Computed values

Q: What does r²SCAN give for MgAl₂GeC₃ (Pnma)?
A: The volume is 11.5 Å³ per atom.

Q: What does r²SCAN give for the (011̄4) Sc₃PtZn₂ surface (P3̄m1)?
A: The surface energy is 1.53 J/m².

Q: What does r²SCAN give for Ra₃Bi₂O₆ (Cmcm) (non-spin-polarized)?
A: The volume is 20.4 Å³ per atom.

Q: What does r2SCAN+rVV10 give for K2NiAs2 (Cmcm)?
A: The net moment is 0.00 μB per atom.

Task: estimate the r²SCAN result for Co₃Ni₃P₂S (P6̄2m) (remark: the magnetic order is undecided).
Answer: largest atomic moment 0.33 μB, magnetisation 0.00 T, size of the spin polarisation at Fermi level 0.00 % and lead of parallel spins over the best other order 0.0 meV per magnetic atom

Q: What does r2SCAN+rVV10 give for Lu2In3P5 (Pm) (no spin)?
A: The density is 6.01 g/cm³, the cohesive energy is 4.34 eV/atom and the states at Fermi level is 0.031 per eV per atom.

Task: estimate the r²SCAN result for Sr₂CoGaAsO₃ (P4/nmm) (remark: the magnetic order is undecided).
Answer: net moment 0.00 μB per atom

Task: estimate the r2SCAN+U+rVV10 result for Bi₂NiHfO₆ (P2₁/c).
Answer: energy of formation -2.03 eV per atom

Task: estimate the r2SCAN+U result for NiOs₂O₆ (R3).
Answer: volume 11.0 Å³ per atom

Q: What does r²SCAN give for YIn₂N₃ (P3m1)?
A: The density is 6.54 g/cm³, the energy above competing phases is 35 meV/atom, the cohesive energy is 4.57 eV/atom and the states at Fermi level is 0.10 per eV per atom.

Task: estimate the r²SCAN result for Fe4Rh3Pt (I4/mmm).
Answer: energy of formation -0.21 eV per atom

Task: estimate the r2SCAN+U result for Nd2Cu2O5 (P42/m) (remark: 4f levels left out).
Answer: theoretical least direct gap 1.54 eV

Q: What does r²SCAN give for CuFe5N4 (P4/mmm)?
A: The largest atomic moment is 3.19 μB, the magnetisation is 0.19 T, the size of the spin polarisation at Fermi level is 38 % and the lead of parallel spins over the best other order is -24 meV per magnetic atom.

Q: What does r²SCAN give for HfFeSi3 (Pba2)?
A: The density is 7.37 g/cm³, the energy above competing phases is 95 meV/atom, the cohesive energy is 5.42 eV/atom and the states at Fermi level is 0.26 per eV per atom.

Q: What does r²SCAN give for ZnMo₂O₆ (P321)?
A: The density is 6.07 g/cm³, the energy above competing phases is 83 meV/atom, the cohesive energy is 5.25 eV/atom and the states at Fermi level is 0.18 per eV per atom.

Q: What does r²SCAN give for CrNiC (Pmc21)?
A: The largest atomic moment is 1.52 μB, the magnetisation is 0.00 T, the size of the spin polarisation at Fermi level is 0.00 % and the lead of parallel spins over the best other order is -100 meV per magnetic atom.

Task: estimate the r²SCAN result for Nb4V12SiB9 (P4/mcc).
Answer: density 6.38 g/cm³, energy above competing phases 57 meV/atom, cohesive energy 6.18 eV/atom and states at Fermi level 0.48 per eV per atom

Task: estimate the r2SCAN+U result for Co₃ZrO₅ (Pc).
Answer: density 5.50 g/cm³ and energy above competing phases 24 meV/atom

Q: What does HSE give for Tl₇InO₁₂ (R3̄)?
A: The theoretical least direct gap is 0.50 eV.

Task: estimate the PBE0 result for LiBO₂ (lithium metaborate) (Pna2₁).
Answer: theoretical band gap 10.81 eV
Experimentally, LiBO2 (P21/c) has an optical gap of 7.56 eV (vacuum-UV transmission cutoff).

Task: estimate the r²SCAN result for Sr₄FeCu₂ZnGe₄ (P3m1).
Answer: shear modulus 33 GPa and Young's modulus 82 GPa

Task: estimate the r2SCAN+rVV10 result for the (1 1 4) AuAs₂P surface (I4̄2d).
Answer: surface energy 0.46 J/m²

Task: estimate the r²SCAN result for the (3 1 0) Ni₄Si₃ surface (I4̄3d) (non-spin-polarized) (remark: perhaps lowered by a distortion).
Answer: surface energy 1.08 J/m²

Task: estimate the derived from diffusion Monte Carlo on cohesion (with LDA's fixed nodes) and from the RPA on formation and cohesion (on r2SCAN's orbitals) result for MgB₂C₂ (Cmce).
Answer: shortfall of the RPA's cohesive energy 0.35 eV per atom